Calculated properties

1. tetragonal Mn2ScP2 in I4/mmm: DFT (PBEsol) net magnetic moment μ 0.26 μ_B/atom
2. MnFe2Si in Fm-3m, +3% biaxial strain in the (001) plane: DFT (r2SCAN) (remark: doubtful: the run may have ended in a false, metastable or unconverged electronic or spin state) net magnetic moment μ 1.41 μ_B/atom [observed: unstrained MnFe2Si (Fm-3m): saturation moment per atom = 0.575 μB (saturation magnetization)]
3. trigonal Fe4MoTa in P-3m1, under biaxial strain of -1.2% in the (0001) plane: DFT (PBEsol) (remark: doubtful) net magnetic moment μ 0.32 μ_B/atom
4. MnSnPAs in I212121: hybrid DFT (HSE06) (remark: not the ground state; doubtful: the result may owe much to the strain of another method's geometry) net magnetic moment μ 1.18 μ_B/atom
5. infinite-layer NiGdO2: AM05+U net magnetic moment μ 1.74 μ_B/atom
6. tetragonal Pt3Fe2Mo in P4/mmm, under biaxial strain of -0.8% in the (001) plane: OFR2 net magnetic moment μ 1.10 μ_B/atom
7. trigonal RuMn2C6N6 in P-31m: DFT (r2SCAN) net magnetic moment μ 0.00 μ_B/atom
8. tetragonal Rh8Fe2TaZrMg4 in I4/mmm: DFT (r2SCAN) net magnetic moment μ 0.57 μ_B/atom
9. MnFeCo2Pd6 in P21/m, on the lattice of MnFeCo2Ni6: hybrid DFT (HSE06) net magnetic moment μ 1.30 μ_B/atom
10. monoclinic Ga9Mn3Y in C2/m, under uniaxial strain of +3% in the [001] direction, other dimensions fixed: hybrid DFT (HSE06) net magnetic moment μ 0.73 μ_B/atom
11. monoclinic CoMo4Ti in C2/m, fixed TiMo4Al cell: DFT (r2SCAN) net magnetic moment μ 0.34 μ_B/atom
12. tetragonal Ni3Pt4Mn in I4/mmm: TASK (remark: doubtful) net magnetic moment μ 0.99 μ_B/atom
13. monoclinic VPbO3 in P21/m: hybrid DFT (HSE06) net magnetic moment μ 0.20 μ_B/atom
14. MnNi4 in I4/m: HSE12 net magnetic moment μ 1.38 μ_B/atom [observed: Ni0.8Mn0.2 (alloy): saturation moment per atom = 0.43 μB (96 K, at elevated temperature, not extrapolated to 0 K, magnetization)]
15. tetragonal ordered Hf0.8Zr0.2Mn in P4/mmm, spins antiparallel between neighbouring (100) planes: DFT (PBEsol) (remark: doubtful) net magnetic moment μ 0.00 μ_B/atom
16. orthorhombic ZnNiCoO4 in Imma, at 2.5 GPa: hybrid DFT (HSE06) net magnetic moment μ 0.14 μ_B/atom